{"formula": "orthorhombic Rh2Zr3Cd", "sg": "Fmmm", "case": "using the Rh2CdIn3 cell parameters", "xc": "PET-MAD-S 1.6 (machine-learned potential)", "remark": "without LO-TO splitting", "maximum zone-center phonon frequency (no LO-TO splitting) [cm⁻¹]": 238}
{"formula": "BaSrZnAs2", "sg": "Cmc21", "xc": "PET-OMat-S (machine-learned potential)", "remark": "without LO-TO splitting", "maximum zone-center phonon frequency (no LO-TO splitting) [cm⁻¹]": 178}
{"formula": "orthorhombic BaCd2S3", "sg": "Immm", "xc": "HSEsol", "remark": "without LO-TO splitting", "maximum zone-center phonon frequency (no LO-TO splitting) [cm⁻¹]": 269}
{"formula": "I", "sg": "P2/c", "case": "-1% biaxial strain in the (001) plane", "xc": "DFT-LDA", "remark": "without LO-TO splitting", "maximum zone-center phonon frequency (no LO-TO splitting) [cm⁻¹]": 153, "experiment": "unstrained I (Cmce): highest zone-centre phonon = 189.3 cm⁻¹ (Raman spectroscopy)"}
{"formula": "La3AlO", "sg": "Pm-3m", "case": "+1.12% shear strain between [110] and [001]", "xc": "HSE06 hybrid DFT", "remark": "without LO-TO splitting", "maximum zone-center phonon frequency (no LO-TO splitting) [cm⁻¹]": 360}
{"formula": "tetragonal InHCl", "sg": "I4/mmm", "xc": "r2SCAN meta-GGA", "remark": "without LO-TO splitting", "maximum zone-center phonon frequency (no LO-TO splitting) [cm⁻¹]": 4373}
{"formula": "tetragonal ZnLaCoAl2", "sg": "P4/mmm", "xc": "SevenNet-l3i5 (machine-learned potential)", "remark": "without LO-TO splitting", "maximum zone-center phonon frequency (no LO-TO splitting) [cm⁻¹]": 498}
{"formula": "monoclinic Zn5NiO6", "sg": "C2/m", "xc": "GGA-PBEsol", "remark": "without LO-TO splitting", "maximum zone-center phonon frequency (no LO-TO splitting) [cm⁻¹]": 499}